Calculated properties

| compound | space group | system | measured | method | result |
|---|---|---|---|---|---|
| NaFe₂GeN | Cmcm, orthorhombic | - | - | r²SCAN | largest atomic moment 2.17 μB; magnetisation 0.00 T; size of the spin polarisation at Fermi level 0.0 %; lead of parallel spins over the best other order -232 meV per magnetic atom |
| CsCo₃S₄ | Ima2, orthorhombic | - | - | r²SCAN | net magnetic moment 0.00 μB/atom |
| indium monotelluride | I4/mcm, tetragonal | - | InTe (Fm-3m): volume 29.22 Å³/atom (diffraction) | r²SCAN | volume 31.5 Å³/atom |
| CaVO₂(SO₃) | P-1, triclinic | - | - | r²SCAN | largest atomic moment 0.88 μB; magnetisation 0.00 T; lead of parallel spins over the best other order -1811.9 meV per magnetic atom |
| SnP2Se6 | P-31c | - | - | r²SCAN+rVV10 | net magnetic moment 0.00 μB/atom |
| NaN3 | R-3m | - | formation enthalpy 21.3 kJ/mol (298 K) | r²SCAN | formation energy -0.13 eV/atom |
| Ga₄SiAs₂S | I-42m, tetragonal | - | - | HSE06+D3 | volume 21.5 Å³/atom |
| ScH₂(BH₄) | Ibam, orthorhombic | - | - | r²SCAN+D4 | net magnetic moment 0.00 μB/atom |
| BaBeSiO₄ | P2₁3, cubic | - | - | r²SCAN | net magnetic moment 0.00 μB/atom |
| Cs₂IrOCl₅ | Cmcm, orthorhombic | - | - | r²SCAN+rVV10 | density 4.39 g/cm³; energy above competing phases 34 meV/atom; cohesive energy 3.54 eV/atom |
| Heusler Ru₂MnSb | - | - | ordered moment 4.4 μB (for Mn, neutron diffraction) | r²SCAN | largest atomic moment 3.85 μB; magnetisation 0.00 T; size of the spin polarisation at Fermi level 0.0 %; lead of parallel spins over the best other order -13 meV per magnetic atom |
| CaNpF₆ | P-6m2, hexagonal | - | - | r²SCAN+rVV10 | volume 12.1 Å³/atom |
| Cs₂ReI₆ | Fm-3m, cubic | - | - | r²SCAN+rVV10 | formation energy -0.90 eV/atom |
| RhBe₂ | I4/mmm, tetragonal | - | - | r²SCAN | volume 9.9 Å³/atom |
| YNbC₂ | Pnma, orthorhombic | spin-restricted | - | r²SCAN | density 6.12 g/cm³; cohesive energy 6.98 eV/atom; states at Fermi level 0.264 per eV per atom |
| lithium arsenide | Fm-3m, cubic | - | - | HSE | computed least direct gap 3.22 eV |